| Formula | Space group | Case | Theory | Remark | Average electron effective mass [m₀] | lab value |
|---|---|---|---|---|---|---|
| C2ClNO | P-1, No. 2 | - | N12-SX | - | 4.34 | - |
| Mg2SbAs3 | Cmc21, No. 36 | under an applied pressure of 0.5 GPa | HSE06 hybrid DFT | - | 0.37 | - |
| LaAlP2O6 | R-3m, No. 166 | - | DFT (PBEsol) | doubtful | 6.48 | - |
| lanthanum yttrium oxide (LaYO3) | R-3, No. 148 | (11-20)-plane biaxial strain: +1.5% | HSE06 hybrid DFT | - | 0.52 | - |
| YAuO2 (yttrium gold oxide) | P63/mmc, No. 194 | [11-20] axis strained by +3%, remaining dimensions unchanged | DFT (PBEsol) | - | 0.44 | - |
| Ga2STe2 | C2/m, No. 12 | sheared by +2.4% between the [001] and [010] axes | r²SCAN+D3(BJ) | doubtful | 0.30 | - |
| zinc-blende cadmium selenide | F-43m, No. 216 | (110)-plane biaxial strain: +2.4% | r2SCAN meta-GGA | - | 0.09 | CdSe (F-43m): electron mass 0.119 m_e (film, doped, 10.5 nm, 4.2 K, cyclotron resonance) |
| Zn2HgSe2Te | Cm, No. 8 | - | DFT (PBEsol) | doubtful: the gap is so narrow that the bands may be inverted | 0.04 | - |
| C10H4Cl2N2S | P-1 | at 3 GPa | r2SCAN meta-GGA | doubtful | 1.80 | - |
| InBiSe2 (indium bismuth selenide) | R3m, No. 160 | - | rVV10 | doubtful: the gap is so narrow that the bands may be inverted | 0.13 | - |
| aluminium vanadate (AlVO4) | Cmcm, No. 63 | - | TASK | doubtful | 2.63 | - |
| Ba2NbIrO6 (barium niobium iridium oxide) | Fm-3m, No. 225 | - | BLYP | doubtful | 0.40 | - |
| C5H4N2S2 | P21/m, No. 11 | - | HSE12s | - | 1.34 | - |
| Zn3SSeTe | Imm2, No. 44 | -3% uniaxial deformation along [010] | vdW-DF | - | 0.13 | - |
| dreyerite (BVO) | - | (100)-plane biaxial strain: -1.6% | DFT (PBEsol) | - | 1.25 | - |
| PbMg7S6Se2 | P3m1, No. 156 | - | r2SCAN meta-GGA | - | 1.31 | - |